[r2SCAN meta-GGA] Ra3Ga2Ge4O14 (P321): mean Bader atomic volume of radium = 27.0 Å³, mean Bader atomic volume of gallium = 8.9 Å³, mean Bader atomic volume of germanium = 7.3 Å³, mean Bader atomic volume of oxygen = 14.7 Å³
[r2SCAN meta-GGA] Sc4PtZn3 (P4/mmm): N(E_F) = 0.66 per eV per atom
[HSE06 hybrid DFT] SrNb2O6 (P-31m): calculated E_gap = 5.3 eV; vs lab value: SrNb2O6 (P21/c): band gap 4.18 eV (powder, UV-vis diffuse reflectance absorption edge)
[r2SCAN meta-GGA] La2Ni3ZnP4 (P-4m2): calculated E_gap = 0.0 eV